Substitutional Au on the Ge site in phenacite-type germanium(IV) nitride (1 in 18) was studied in MACE-MPA-0 (machine-learned potential), where its substitution energy equals 5.84 eV. Within r2SCAN, a neutral C vacancy defect (next to 4 Hf and 2 V) in TaHf4VC6 (P1, no. 1) (36-atom cell) is found to have an average nearest-neighbor outward relaxation at the defect site of 0.137 Å and a largest atomic shift in the host crystal of 0.250 Å. Substitutional Hg on the Ag site in α-silver gallate (R-3m, no. 166) (7.69% Hg) was studied in SCAN+rVV10, where its theoretical widest gap in the density of states around EF equals 0.776 eV and its theoretical HOMO-LUMO energy gap ΔEHL equals 0.000 eV. As measured, undoped AgGaO2 (3-layer polytype, R-3m) has a band gap of 2.5 eV (powder, diffuse reflectance). Within M11, Al substituting for Ge in Ba2GeP2 (P21/c) (1 in 8) is found to have a net spin magnetic moment per cell of 1 μ_B and a largest local magnetic moment (spin contribution) of 0.147 μ_B. AlGa2BAs4(11-20) surface (R3m, no. 160) (3.9 Å film) was studied in BEEF-vdW, where its ionization potential equals 5.63 eV. Within r2SCAN, VRbBr3(10-10) surface (P6_3/mmc, no. 194) (19.0 Å film) is found to have a surface energy σ of 0.10 J/m². Substitutional Ta on the Hf site (site 3 of 4) in Hf4SSe3Te4 (Pm, no. 6) (1 in 8) was studied in MACE-MPA-0+D3(BJ) (machine-learned potential), where its substitution energy equals 1.78 eV. Within HISS, CoIr(010) surface (Pnma, no. 62) (8.4 Å film) is found to have a mean density of states in a window of roughly ±0.2 eV centred on EF of 0.364 states/eV per atom, a near-EF spin polarization of -11.60 % and a largest local magnetic moment (spin contribution) of 2.500 μ_B.